Simulation summary

## magnesium metavanadate [No. 12], -2.4% biaxial strain in the (010) plane
hybrid DFT (HSE06) results
atomic volume: 13 Å3/atom
observed: unstrained MgV2O6 (C2/m): volume = 11.28 Å³/atom (diffraction)